Calculated properties

Within M06-SX, hexagonal Na2CO3 (biaxially strained by -0.5% in the (0001) plane) is found to have a calculated smallest direct gap of 5.293 eV. Y2ZnPtO6 [C2/m] was studied in MGGAC, where its calculated smallest direct gap equals 2.777 eV. Within PBEsol, Na5FCl4 [I4/mmm] is found to have a calculated smallest direct gap of 4.280 eV. Within DD-RSH-CAM, Mg3SnSi2O8 [C2/m] is found to have a calculated smallest direct gap of 4.707 eV. Within PBEsol, Ag2InAlSSe3 [P1] is found to have a calculated smallest direct gap of 0.593 eV. Tl2LiAlH6 [Fm-3m] was studied in DSH, where its calculated smallest direct gap equals 2.748 eV and its median energy of the optical transitions equals 6.020 eV. Within HSE06, Ag2MgSiO4 [I-4] is found to have a calculated smallest direct gap of 2.821 eV. C2H6Br5SeTa [Cmc21] was studied in ωB97X, where its calculated smallest direct gap equals 7.626 eV. C8H7ClO2Ru [P-1] (+3% (001) biaxial strain, out-of-plane dimension fixed) was studied in B1WC, where its calculated smallest direct gap equals 3.996 eV. CsMg3ZnPAs2 [Pmm2] (biaxially strained by -1% in the (010) plane) was studied in GW (G₀W₀@r2SCAN), where its calculated smallest direct gap equals 1.898 eV and its median energy of the optical transitions equals 5.032 eV. Within rVV10, C18H22Al2O4Se2 [P-1] (under 2 GPa) is found to have a calculated smallest direct gap of 3.342 eV. cubic CsPbBr3 [Pm-3m] (ε = -4.5% along [001], all other strain components zero) was studied in PBEsol, where its calculated smallest direct gap equals 1.062 eV. Zn4SSe3 [Amm2] (uniaxial strain ∥ [010]: -0.5%) was studied in r2SCAN, where its calculated smallest direct gap equals 1.958 eV. MgZn3STe3 [Amm2] was studied in TPSSh, where its calculated smallest direct gap equals 1.303 eV. YSc4GaN6 [P3m1] was studied in rMS-RPBEl, where its calculated smallest direct gap equals 1.336 eV. Ga2Al5Sb7 [R3m] (+2% biaxial strain in the (0001) plane, other dimensions held) was studied in PBEsol, where its calculated smallest direct gap equals 0.289 eV. Within TPSS, LuCuO2 [R-3m] is found to have a calculated smallest direct gap of 2.792 eV. Within r2SCAN, MgSnO3 [Cmcm] is found to have a calculated smallest direct gap of 2.838 eV. C20H18 [C2] (+1.2% biaxial strain in the (001) plane) was studied in LDA, where its calculated smallest direct gap equals 3.159 eV. Ag3AsO4 [R3c] (uniaxial strain ∥ [11-20]: +1%) was studied in GW (G₀W₀@HSE06), where its calculated smallest direct gap equals 1.963 eV. In the lab, unstrained Ag3AsO4 (P-43n) shows a band gap of 1.55 eV (powder, diffuse reflectance). Within MS2, In6WO12 [R-3] (biaxially strained by +1.5% in the (11-20) plane) is found to have a calculated smallest direct gap of 2.304 eV. CaIn2CdCl6 [R3] was studied in LDA, where its calculated smallest direct gap equals 3.237 eV. Within SOGGA11-X, Ca6HfS8 [Fm-3m] (ε = +3% along [111], all other strain components zero) is found to have a calculated smallest direct gap of 5.116 eV. Within HSE06, Cu2HgSiS2Te2 [Fmm2] is found to have a calculated smallest direct gap of 0.806 eV.